First-principles data

- AgC<sub>2</sub>N<sub>3</sub> in Pnma, (001) plane strained biaxially by +3%, remaining dimensions unchanged: r²SCAN (remark: doubtful) hole mass (harmonic mean over directions) 1.206 m_e
- Cs<sub>2</sub>LiVI<sub>6</sub> in P-3m1: PET-OMat-S (machine-learned potential) volume 41.9 Å³ per atom
- In2AlGa2P4As in Cm, +1.2% uniaxial strain along [100]: GLLB-SC calculated smallest direct gap 1.872 eV
- Fe<sub>2</sub>Ni<sub>9</sub>Pb in P4/mmm: HSE06 formation energy -0.12 eV per atom
- r-BN in R3m, sheared by +1.5% between the [1-100] and [11-20] axes: LDA calculated smallest direct gap 4.572 eV [lab value: BN (hexagonal layered, P63/mmc): smallest direct gap 6.36 eV (film, 300 K, photocurrent excitation spectroscopy)]
- Hf<sub>5</sub>FeZn<sub>4</sub> in P4/mmm: LDA formation energy -0.26 eV per atom
- La4Ta2O11 in P-1: r²SCAN calculated band gap 3.72 eV
- Te2PtS6 in C2/m, -0.75% uniaxial strain along [010]: HSE06+D3 volume 24.3 Å³ per atom